As measured, the (10-10) surface of ZnO (P63mc) has an electron affinity of 4.6 eV ((10-10) face). the wurtzite zinc oxide(10-10) surface (d_slab = 11.4 Å) was studied in DFT-PBE, where its conduction band minimum below the vacuum level equals 4.87 eV.
the Cs2AgCuO2(010) surface in C2/m (d_slab = 5.9 Å) was studied in DFT-PBE, where its conduction band minimum below the vacuum level equals 1.27 eV.
Within DFT-PBE, the zinc selenate(001) surface in P2/c (d_slab = 9.6 Å) (remark: doubtful: the cells may differ in a second way, such as a distortion that only some of them made, so their differences needn't come from the stated change) is found to have a conduction band minimum below the vacuum level of 5.46 eV.
the In2AlP3(010) surface in Imm2 (d_slab = 18.2 Å) was studied in DFT-PBEsol, where its conduction band minimum below the vacuum level equals 4.12 eV.
Within DFT-r2SCAN, the sodium bismuth sulfide(11-20) surface in R-3m (d_slab = 16.3 Å) is found to have a conduction band minimum below the vacuum level of 3.06 eV.
the rock-salt scandium nitride(001) surface in Fm-3m (d_slab = 4.5 Å) was studied in DFT-PBE, where its conduction band minimum below the vacuum level equals 2.83 eV.
A 2D sheet of ordered Sn0.5Ge0.5S in Pmc2_1 (2-layer) was studied in DFT (LDA) (remark: doubtful), where its conduction band minimum below the vacuum level equals 3.52 eV.
A (001) surface slab of cesium iodide (~8 Å thick, outermost Cs replaced by Rb) was studied in DFT-PBE, where its conduction band minimum below the vacuum level equals 1.80 eV.